## Ba2FN (space group P-3m1, #164)
GGA-PBEsol results
calculated smallest direct gap: 1.547 eV

## hexagonal diamond (C)
r²SCAN results
volume: 6 Å³ per atom
measured: volume = 5.56 Å³/atom (diffraction)

## Fe2RuPd2Ni3 (space group Pmm2)
PW91 results
net magnetic moment: 1.2 μB per atom

## AsI3, freestanding sheet, biaxial in-plane strain ε = +2%
WC results
ionization potential: 6.2 eV